DFT results

crystal & space group & case & method & remark & valence band maximum below the vacuum level [eV] & expt. \\
\hline
SiGe$_2$N$_4$(010) surface & P2$_1$/m & 4.5 Å thick film & PBEsol & - & 6.0 & - \\
anatase-type ZrO2 & I41/amd & (001) surface, 8.1 Å film & LDA & - & 6.3 & - \\
MoSeTe & C2/m & sheet, 2 layers & optB86b-vdW & - & 5.1 & - \\
Li3PS4 & I-42m & (100) surface, 8.3 Å film & PW91 & - & 5.5 & - \\
cadmium dichloride & - & atomically thin sheet & r2SCAN & - & 8.3 & - \\
SnGeSb$_2$Te$_5$(010) surface & Cm & 12.2 Å thick film & HSE06 & - & 4.8 & - \\
BAl$_2$P$_2$As(100) surface & Imm2 & 5.5 Å thick film & r2SCAN & - & 5.6 & - \\
Ga$_{4}$S$_{2}$SeTe & - & two-dimensional crystal & HSE06 & doubtful & 5.9 & - \\
CdHgZnS$_3$(11$\bar{2}$0) surface & P3m1 & 6.1 Å thick film & PBE & - & 5.9 & - \\
indium gallium zinc oxide(11$\bar{2}$0) surface & R3m & 8.3 Å thick film & PBE & - & 6.0 & - \\
BiSbTe$_3$ & R3m & atomically thin sheet, thickness 1 layer & HSE06 & doubtful & 5.4 & - \\
tetragonal SrTiO3 & I4/mcm & (100) surface, 11.0 Å film & rev-vdW-DF2 & - & 6.5 & SrTiO3 (cubic perovskite, Pm-3m): ionisation energy = 7.5 eV ((001) face, photoelectron spectroscopy) \\